{"compound": "BiSbSe₂Te", "space_group": "R3m, No. 160", "system": "two-dimensional structure, N = 2 layers", "method": "HSE06@PBE", "calculated energy gap [eV]": 1.13, "experiment": "bulk BiSbSe2Te (alloy, R-3m): band gap = 0.26 eV (5 K, onset of infrared transmittance)"}
{"compound": "ordered Al₀.₅Ga₀.₅P", "space_group": "P4̄m2, No. 115", "system": "neutral vacancy on the Ga sublattice, 32-atom host supercell", "method": "DFT (LDA)", "remark": "doubtful: the moment doesn't fit the electron count, so bands are partly filled on this k-mesh", "net spin magnetic moment per cell [Bohr magnetons]": 1.811, "maximum spin magnetic moment on a single atom [Bohr magnetons]": 0.346}